Calculated properties

At the MACE-MPA-0+D3(BJ) (machine-learned potential) level, Mg2SeTe (R-3m) shows a V/N of 22.5 A^3/atom. According to WC, CoSn2 (Fm-3m) (ε_biax = -0.5% in the (001) plane) has a V/N of 19.0 A^3/atom. When unstrained CoSn2 (I4/mcm) is measured, the volume is 18.42 Å³/atom (diffraction). According to PBEsol, Mg3CdS3Se (Cm) has a V/N of 23.9 A^3/atom. According to r2SCAN, hexagonal delafossite ScCuO2 (under uniaxial strain of +2% in the [0001] direction) has a V/N of 12.8 A^3/atom. Experiment gives unstrained ScCuO2 (P63/mmc) a volume of 12.79 Å³/atom (300 K, diffraction). At the MACE-MPA-0 (machine-learned potential) level, Y3ScO6 (R-3) shows a V/N of 14.5 A^3/atom. At the LAK level, Cu3Au-type TiPt3 shows a V/N of 15.6 A^3/atom. Measurements on TiPt3 (Pm-3m) find a volume of 14.80 Å³/atom (diffraction). At the r2SCAN level, Na2Mg2SbBi (P4mm) shows a V/N of 28.1 A^3/atom. According to TPSS, Ti3AlC (Pm-3m) (+2.4% biaxial strain in the (001) plane) has a V/N of 15.0 A^3/atom. According to HSE06, Nb4VCrMn6 (I4/mmm) has a V/N of 13.1 A^3/atom. According to r2SCAN, La4Co2Zn2BC (I4/mmm) has a V/N of 21.6 A^3/atom. According to TM, PoAlGaS4 (I-4) has a V/N of 22.8 A^3/atom. According to LDA, MoReSi (P-62m) has a V/N of 13.8 A^3/atom. According to PBEsol, Ag2Ga2S3Te (C2) (-1.5% biaxial strain in the (010) plane) has a V/N of 22.7 A^3/atom. According to r2SCAN+D3(BJ)-ATM, Hf4ZrTiN4 (P2/m) has a V/N of 13.5 A^3/atom. At the PET-OMat-S (machine-learned potential) level, InAuNiSn (P3m1) (ε_biax = -0.75% in the (11-20) plane) shows a V/N of 20.1 A^3/atom. According to PET-OMat-S (machine-learned potential), ScFeB2O6 (R-3) (remark: not the ground state) has a V/N of 9.8 A^3/atom.